Computed values

According to PBE, O₆Sr₂TiZr (space group I4/m) ((100) biaxial strain, ε = +1.5%) has a theoretical band gap Eg of 2.65 eV. According to WC, Ag₅Cu₂In₃ (space group Pm) (under an applied pressure of 6 GPa) has a mean atomic volume of 17.2 Å³ per atom. At the LDA level, Mo₂Se₅Te₃W₂ (space group P3m1) shows a harmonic mean of the directional hole effective masses of 1.282 m_0. At the PBEsol level, MoN₃W₂ (space group Imm2) (ordered, space group Imm2, 42% unlike pairs) shows an electronic density of states near the Fermi level (within about 0.4 eV) of 0.521 states/eV per atom and a total energy minus that of the Imm2 configuration in which 50% of pairs are unlike of 1.002 meV per atom. At the PBE level, GeO₈Si₃ (space group C2/m) ((001) biaxial strain, ε = -1.6%) shows a theoretical band gap Eg of 4.24 eV. At the PBE level, Al₂C₄Ti₃V₃ (space group P3m1) shows an electronic density of states near the Fermi level (within about 0.4 eV) of 0.456 states/eV per atom. At the PBEsol level, N₈SnTi₅ (space group R-3m) (remark: doubtful: it includes the strain energy of another functional's geometry) shows a ΔEf of -1.15 eV/atom. According to r²SCAN, AlGaIn₂P₄ (space group Cm) (constrained to the In₂GaAlAs₄ lattice) has a harmonic mean of the directional hole effective masses of 0.183 m_0. According to PBE, TaNbN2 (space group P-6m2) has a mean atomic volume of 10.9 Å³ per atom. At the PBE level, B20 CoSi (space group P213) (-3% uniaxial strain along [001], other dimensions held) shows a theoretical band gap Eg of 0.00 eV. According to PET-OMAD-S (machine-learned potential), CdMg₂O₅Zn₂ (space group R3m) (uniaxial [0001] strain of +1.5%) has a mean atomic volume of 12.7 Å³ per atom. At the PBE+rVV10L level, BrCsHTl (space group P4mm) shows an average electron effective mass of 0.38 m_0. At the B3LYP level, Cd₄HgMg₃Se₈ (space group Pm) (under biaxial strain of +2% in the (010) plane, other dimensions fixed) shows a theoretical min. direct gap of 2.080 eV. According to revPBE, HfAuGa (space group P-6m2) (+4.5% biaxial strain in the (0001) plane, other dimensions held) has a theoretical band gap Eg of 0.00 eV. As measured, CdO (Fm-3m) has a volume of 12.95 Å³/atom (diffraction). At the optB88-vdW+U level, zincblende CdO shows a mean atomic volume of 16.8 Å³ per atom. As measured, EuTe (Fm-3m) has a = 6.6 Å (NaCl type, 298 K) and a density of 6.48 g/cm³. According to PBE, rocksalt EuTe has a lattice parameter a of 6.518 angstrom, a mass density of 6.706 g/cm3 and a mean nearest-neighbour distance of 3.259 angstrom. At the PBE level, Ni₃SbSn₃ (space group Cm) ((100) biaxial strain, ε = +0.5%) shows an electronic density of states near the Fermi level (within about 0.2 eV) of 0.459 states/eV per atom, an energy difference ΔE with respect to the unstrained lattice of 0.416 meV per atom and a mean biaxial stress (tension positive) of 0.763 GPa. When TeZn (P63mc) is measured, the volume is 27.59 Å³/atom (diffraction). According to SevenNet-0 (machine-learned potential), wurtzite TeZn has a mean atomic volume of 29.6 Å³ per atom. According to PBE+D3(BJ), AgAuBr₂O₈ (space group R3m) (under an applied pressure of 3 GPa) has a mass density of 4.633 g/cm3, a mean nearest-neighbour distance of 1.786 angstrom, a shortest O–X distance (X in the first shell) of 1.631 angstrom, a largest O–ligand distance in the first coordination shell of 1.657 angstrom and a dilatation ΔV/V of -32.05 %. At the PBE level, Ga3Al3Sb3Bi2As (space group Cm) (at 3 GPa) shows a lattice parameter a of 7.452 angstrom, a b lattice parameter of 12.92 angstrom, a c-axis lattice parameter of 7.449 angstrom, a mass density of 5.638 g/cm3, a mean nearest-neighbour distance of 2.575 angstrom and a shortest Al–X distance (X in the first shell) of 2.458 angstrom. At the PBE level, HNaO₇P₂Zn (space group P-1) (uniaxial [100] strain of +3%) shows an average electron effective mass of 0.49 m_0. According to optB86b-vdW, a freestanding sheet of Se₄SnV (biaxial in-plane strain ε = +1.5%) has a theoretical band gap Eg of 0.00 eV. According to MACE-MPA-0 (machine-learned potential), BeSe (space group P4₂/mnm) has an E − EWZ of 39.46 meV per atom. According to PBEsol, CuO₄Zn₃ (space group P3m1) has a net spin moment of 0.04 Bohr magnetons per atom. According to PET-OMAD-S (machine-learned potential), zinc-blende SiGe (space group F-43m) has a mean atomic volume of 21.2 Å³ per atom. According to PBE, MoTe₄Zr (space group P-6m2) (remark: doubtful: it includes the strain energy of another functional's geometry) has a ΔEf of -0.48 eV/atom. According to HSE06@PBE, Al₃GaO₈Zn₂ (space group Cm) (uniaxial [001] strain of -3%, laterally clamped) has a theoretical min. direct gap of 4.176 eV. At the PBE+D3(BJ) level, S₂SiTa₂ (space group R-3m) ((0001) biaxial strain, ε = -1.5%) shows a lattice strain Δd/d0 of the (0001) planes of 1.337 %. According to AM05, BiCrPbSe₆Sr (space group F-43m) has a theoretical band gap Eg of 0.00 eV. According to PBE0@PBE, N₈Si₃Zr₃ (space group Pm) has a theoretical min. direct gap of 3.823 eV. At the HSEsol level, HfN₂V (space group P4/mmm) shows a theoretical band gap Eg of 0.00 eV. At the MACE-MPA-0+D3(BJ) (machine-learned potential) level, AgCl₂Cu (space group P4/mmm) shows a lowest zone-center optical phonon frequency (negative if imaginary) of -42.41 1/cm.